jarlite-type Na2Sr7Al6F34
functional: r²SCAN
electron density of states mass: 0.54 m_e
effective density of conduction states at 300 K: 1e+19 per cm³
distance to the next conduction band: 1.41 eV
hole mass: 26 m_e
hole density of states mass: 16 m_e
effective density of valence states at 300 K: 1.7e+21 per cm³

lanthanum silver aluminum germanide (La2AgAl4Ge3) (P-4m2)
functional: r²SCAN
volume: 20.8 Å³ per atom

Mg3Ti4(PO4)6 (P-1)
functional: r2SCAN+U
elastic constant (C11): 277 GPa
elastic constant (C12): 62.6 GPa
elastic constant (C13): 56.8 GPa
elastic constant (C22): 199 GPa
elastic constant (C23): 90.7 GPa
elastic constant (C33): 168 GPa

intermetallic Y2Ag7 (Cmcm)
functional: r²SCAN
absorption of a small sphere in water (400 to 700 nm): 27 μm²/μm³
absorption of a small sphere in water (700 to 1350 nm): 5.2 μm²/μm³

Sc4AsP2 (Cmcm)
functional: r²SCAN
bulk modulus: 91 GPa

CrSn(BO3)2 (P-1)
functional: r2SCAN+U
elastic constant (C45): 2.0 GPa
elastic constant (C46): -1.9 GPa
elastic constant (C56): -31.9 GPa

CaNi2Si (Pmmn)
functional: r²SCAN
volume: 16.8 Å³ per atom
experiment: CaNi2Si (P63/mmc): volume = 17.16 Å³/atom (diffraction)

ErVB4 (Pbam)
functional: r²SCAN
resistivity times mean free path along worst axis: 74.1 ×10⁻¹⁶ Ω m²